formula; space group; method; ΔEf [eV per atom]; expt.
BiMgO(BO3); Pnma; r2SCAN+rVV10; -2.31; -
iron gallium hydride Fe3GaH; Pm-3m; r²SCAN; -0.09; -
CaCoAsF; P4/nmm; r²SCAN; -1.98; -
cesium indium oxide CsInO; R3m; r2SCAN+rVV10; -1.12; -
RbHTeO3; Pc; r²SCAN; -1.31; -
copper antimonide CuSb2; Pa-3; PBEsol; 0.05; -
SbOF; P212121; r2SCAN+rVV10; -1.92; -
intermetallic YZn3; Pnma; r2SCAN+rVV10; -0.41; formation enthalpy -158.2 kJ/mol, or -0.4099 eV/atom (powder, 298 K, zinc vapour pressure by dew point)
LuPt2Si; P63/mmc; PBEsol; -1.10; -
Au4O(SO4); P-4; r²SCAN; -0.40; -
In2AsSeI; P3m1; r2SCAN+rVV10; -0.51; -
Li3LaMoN4; I222; r²SCAN; -0.92; -
matlockite-type CaHCl; -; HSE06; -1.62; formation enthalpy -504.2 kJ/mol (at 298 K)
intermetallic Au3GaBi2; P3m1; r²SCAN; 0.01; -
LaRhS3; Cmcm; r²SCAN; -1.51; -
potassium copper sulfide KCu2S4; P-4m2; r²SCAN; -0.33; -